{"formula": "CdZnTe2", "sg": "Pmn21", "xc": "vdW-DF-C09", "remark": "doubtful: it includes the strain energy of another functional's geometry", "total-energy difference E − E(ordered I-42d) [meV per atom]": 4.440}
{"formula": "Co2B", "sg": "I4/mcm", "case": "+1.2% biaxial strain in the (001) plane", "expt.": "unstrained Co2B (tetragonal CuAl2-type, I4/mcm): ordered moment = 0.8 μB (for Co)", "xc": "PBEsol", "density of electronic states g(E) within roughly 0.2 eV on either side of the Fermi level [states/eV per atom]": 1.162, "spin polarization P close to the Fermi level [%]": -51.08, "maximum local spin moment [μB]": 0.903, "magnetocrystalline anisotropy energy (MAE, easy axis positive) [meV per atom]": -0.023, "E_MCA/V (easy axis positive) [MJ/m³]": -0.440, "orbital moment of the most magnetic element [μB]": 0.034}